Calculated properties

At the r2SCAN level, the (101̄1) PrRh₆P₄ surface [P6̄] shows a γ_surf of 1.40 J m-2.
At the r2SCAN+rVV10 level, Cd₄Te₃S [P4̄m2] shows a B_0 of 47 GPa.
According to r2SCAN, FePd₁₅Cu₄ [P4/mmm] has a B_0 of 180 GPa.
According to HSE06, with r2SCAN's spin-orbit correction, Ba₅In₄Te₄S₇ [Imm2] has a calculated bandgap of the photodiode absorber of 1.98 eV.
According to r2SCAN, the (101̄1) beta-ThSi₂ surface has a work function Φ of 3.78 eV.
At the r2SCAN level, the (0 1 1) Sc₆Co₂In surface [Immm] shows a work function Φ of 3.91 eV.
At the r2SCAN level, Al₂Te₄O₁₁ [P2₁/c] shows a mean atomic volume of 14.4 Å³/atom.
According to r2SCAN, In₂AsP [P4̄m2] has an aa component of the lattice thermal conductivity tensor at 300 K (BTE with r2SCAN force constants) of 42.38 W m-1 K-1, a b-axis κ_l at T = 300 K obtained by solving the BTE with the r²SCAN functional of 42.38 W m-1 K-1, a r2SCAN BTE lattice thermal conductivity along c at 300 K of 39.88 W m-1 K-1, a mean free path above which phonons carry half of the heat at 300 K (Boltzmann transport, r²SCAN) of 1146.1 nm, a κ_L (avg., isotopically pure, 300 K, r2SCAN-BTE) of 41.66 W m-1 K-1 and a 4ph scattering rate Γ_4ph normalised by the total rate for heat-carrying modes at 300 K (BTE with r2SCAN force constants) of 29.9 %.
According to r2SCAN+rVV10, Nb3SBr4Cl3 [P3m1] has a D_calc of 4.68 g/cm3, an energy relative to the most stable decomposition products of 26 meV per atom and a cohesive energy per atom of 4.40 eV/atom.
According to r2SCAN+DMFT at 600 K with no U on the anions, paramagnetic, at long wavelengths, CrSnAsO₆ [P4₂nm] has a long-wavelength refractive index from DMFT of 2.232.
According to r2SCAN, the (0 1 0) loellingite FeAs₂ surface (ISPIN = 1) has an E_vac − E_VBM of 5.15 eV.
At the r2SCAN+U level, Fe₂₁O₂₃ [P1] shows an enthalpy of formation of -1.47 eV/atom.
At the r2SCAN level, Ti3VC4 [Cmmm] shows a B_0 of 278 GPa.
According to r2SCAN+U, MgCoO₂ [P2₁/m] has a mean atomic volume of 9.5 Å³/atom.
At the r2SCAN level, Mg₄GeSi [R3̄m] shows an aa component of the lattice thermal conductivity tensor at 300 K (BTE with r2SCAN force constants) of 7.14 W m-1 K-1, a b-axis κ_l at T = 300 K obtained by solving the BTE with the r²SCAN functional of 7.14 W m-1 K-1, a r2SCAN BTE lattice thermal conductivity along c at 300 K of 6.41 W m-1 K-1, a mean free path above which phonons carry half of the heat at 300 K (Boltzmann transport, r²SCAN) of 24.4 nm, a κ_L (avg., isotopically pure, 300 K, r2SCAN-BTE) of 7.24 W m-1 K-1 and a 4ph scattering rate Γ_4ph normalised by the total rate for heat-carrying modes at 300 K (BTE with r2SCAN force constants) of 5.6 %.
According to AMSET without the carriers' screening of phonons (r2SCAN's bands fitted to HSE06's, with spin-orbit coupling), Mg₂SnSiAs₄ [I4̄] has a Seebeck coefficient calculated with AMSET at 900 K and an electron concentration of 10¹⁹ cm⁻³ of -350 uV/K, a Fröhlich scattering rate for electrons in the pristine material at 900 K of 63.9 per ps, a fraction of electron scattering due to polar phonons in the pure crystal at 900 K of 89 % and an electrical conductivity at an electron concentration of 10¹⁹ cm⁻³ and 900 K (AMSET) of 84 S/cm.
According to r2SCANh, Zn₂TiO₄ [P4₃22] has a mean atomic volume of 10.7 Å³/atom. Measurements on it find a volume of 10.81 Å³/atom (diffraction).
At the r2SCAN+rVV10 level, MgHfN2 [I41/amd] shows a mean free path above which phonons carry half of the heat at 300 K (Boltzmann transport, r²SCAN) of 275.5 nm, a κ_L (avg., isotopically pure, 300 K, r2SCAN-BTE) of 17.38 W m-1 K-1 and a 4ph scattering rate Γ_4ph normalised by the total rate for heat-carrying modes at 300 K (BTE with r2SCAN force constants) of 10.3 %.
According to r2SCAN, Nd₂Pt₂O₇ [Fd3̄m] has a mean atomic volume of 12.9 Å³/atom. Experimentally, it has a volume of 12.80 Å³/atom (diffraction).
At the r2SCAN level, LiLuS₂ [R3̄m] shows a mean atomic volume of 19.4 Å³/atom.
According to HSE06, ScGaO₃ [C2/m] has a low-frequency dielectric constant of 11.8.
At the r2SCAN level, NiCu₃ [Cmmm] shows a D_calc of 9.24 g/cm3, an energy relative to the most stable decomposition products of 61 meV per atom, a cohesive energy per atom of 4.02 eV/atom and a density of states at the Fermi energy of 0.45 per eV per atom.
According to r2SCAN, SrFeSbO₅ [Pbam] has a maximum local magnetic moment of 3.82 μ_B, a μ_0M of 0.00 T and a min(E_non-FM) − E_FM of -8 meV per magnetic atom.
According to HSE06, CaSn2O3 [Pnma] has a calculated minimum direct band gap of 1.96 eV.